crystal & space group & system & functional & remark & result & experiment \\
\hline
trigonal GaTl$_{2}$LiF$_{6}$ & #164 & - & r2SCAN & without LO-TO splitting & maximum zone-center phonon frequency (no LO-TO splitting) 582 cm^-1 & - \\
hexagonal WC & P-6m2 & +2.4% uniaxial strain along [0001] & HSE12+SOC & without LO-TO splitting & maximum zone-center phonon frequency (no LO-TO splitting) 635 cm^-1 & - \\
tetragonal InScY$_{2}$N$_{4}$ & #123 & (001)-plane biaxial strain: +3% & PBEsol & - & E$_{strain}$ 24.56 meV per atom; average in-plane normal stress (+ tensile, − compressive) 9.241 GPa & - \\
CoAl3 & P4/mmm & - & PBEsol & - & incompressibility 111 GPa & - \\
rhombohedral Ga$_{2}$NP & #160 & - & r2SCAN & without LO-TO splitting & maximum zone-center phonon frequency (no LO-TO splitting) 640 cm^-1 & - \\
tetragonal AgCs$_{5}$O$_{2}$Te & #123 & - & HSE06 & - & computed band gap 2.22 eV & - \\
orthorhombic SiC & #44 & (100)-plane biaxial strain: +1.6% & evGW0@r2SCAN & - & computed band gap 1.15 eV & unstrained SiC (6-layer polytype, P63mc): band gap = 3.02 eV (optical) \\
CaLaGaSi & Amm2 & - & PET-MAD-S 1.6 (machine-learned potential) & - & incompressibility 51 GPa & - \\
monoclinic BiO$_{2}$ & #15 & [001] axis strained uniaxially by +2% & r2SCAN & - & atomic volume 14.5 A^3/atom & unstrained BiO2 (C2/c): volume = 13.98 Å³/atom (diffraction) \\
monoclinic AuAsS$_{2}$ & #6 & - & rev-vdW-DF2 & - & Hill shear modulus 11.81 GPa; E$_{VRH}$ 30.49 GPa; isotropic Poisson ratio (VRH) 0.291 & - \\
LuCuO2 & P63/mmc & -1.5% biaxial strain in the (10-10) plane, other dimensions held & r2SCAN & - & computed band gap 2.93 eV & - \\
trigonal In$_{2}$Al$_{2}$PBi$_{3}$ & #156 & cell parameters taken from In$_{2}$Al$_{2}$PSb$_{3}$ & HSE06 & doubtful: the cell isn't fully relaxed & computed band gap 0.00 eV & - \\
Ba2AgP & R-3m & - & HSE06 & - & atomic volume 39.6 A^3/atom & - \\
HfTaMo2C4 & Cmmm & - & r2SCAN & - & formation energy from the elements -0.42 eV per atom & - \\
tetragonal Rh$_{2}$SrP$_{2}$ & #139 & cell parameters taken from BaRh$_{2}$P$_{2}$ & WC & - & D(E) averaged from about 0.2 eV below to about 0.2 eV above E$_{F}$ 0.575 states/eV per atom & - \\
CsRb3Ca4As2Sb2 & I4mm & - & LDA & - & formation energy from the elements -0.89 eV per atom & - \\
Zn2CdGe3As6 & C2 & - & PET-MAD-S 1.6 (machine-learned potential) & - & atomic volume 23.5 A^3/atom & - \\
B4CO4 & I-4 & at 5 GPa & PET-OMAD-S (machine-learned potential) & - & atomic volume 6.5 A^3/atom & - \\
cubic Cu$_{3}$N & #221 & [111] axis strained uniaxially by +1.5% & AM05 & - & E$_{strain}$ 0.506 meV per atom; tension-positive uniaxial stress 0.831 GPa & - \\
B4NP2As & Cm & - & N12 & - & directionally averaged hole effective mass (harmonic mean) 0.272 m0 & - \\
cubic IrMo$_{2}$Ti & #216 & - & PBEsol+DMFT & - & largest screened d-shell local moment in the paramagnetic phase 0.112 μB; instantaneous d-shell moment (maximum over sites) 1.774 μB; quasiparticle mass enhancement 1.100 & - \\
orthorhombic Ag$_{3}$Ba$_{2}$P & #25 & - & r2SCAN & - & density 6.179 g cm⁻³; mean NN distance 2.890 Å; unit-cell parameter a 4.530 Å; unit-cell parameter b 4.536 Å; c-axis length 8.229 Å; first-shell ⟨d⟩ at the Ag site 2.685 Å & - \\
hexagonal MoSe$_{3}$ & #182 & - & HSE06 & - & wavenumber of the lowest-lying optical phonon at the Brillouin zone centre (negative if imaginary) -147.4 cm^-1 & - \\
orthorhombic Al$_{2}$B$_{4}$N$_{3}$P$_{3}$ & #21 & [100] axis strained uniaxially by -1.5% & mBJ & - & computed E$_{g}$^dir 1.363 eV & - \\
Na2TlPS4 & I-42m & - & DD-r2SCANH & - & computed band gap 4.38 eV & - \\
trigonal AlAg$_{2}$Lu$_{3}$ & #164 & - & PET-OMAD-S (machine-learned potential) & - & atomic volume 21.6 A^3/atom & - \\
cubic GaMo$_{6}$Ge & #200 & - & r2SCAN & - & density 9.882 g cm⁻³; mean NN distance 2.541 Å; unit-cell parameter a 4.941 Å; average bond length from Ge to its 12 closest atoms 2.762 Å; average bond length from Ga to its 12 closest atoms 2.763 Å & - \\
monoclinic Mg$_{3}$BeTe$_{3}$S & #8 & - & HSE06 & - & computed band gap 2.93 eV & - \\
In4NPAs2 & P3m1 & - & LDA & - & D(E) averaged from about 0.2 eV below to about 0.2 eV above E$_{F}$ 0.102 states/eV per atom & - \\
orthorhombic Cu$_{2}$BeBr$_{2}$Cl$_{2}$ & #42 & - & PET-OMat-S+D3(BJ) (machine-learned potential) & - & shear sound speed (polycrystalline) 1.738 km s⁻¹; θ$_{D}$ from the mean sound velocity 210.4 K & - \\
tetragonal CdCaSr & #129 & - & PET-MAD-S 1.6 (machine-learned potential) & - & atomic volume 37.0 A^3/atom & - \\
CaAuNiGe2 & I-4m2 & - & PET-OMat-S (machine-learned potential) & - & Hill shear modulus 21.63 GPa; E$_{VRH}$ 59.38 GPa; elastic modulus C$_{11}$ 123.9 GPa; elastic modulus C$_{12}$ 34.04 GPa; elastic modulus C$_{13}$ 66.87 GPa; elastic modulus C$_{33}$ 126.7 GPa & - \\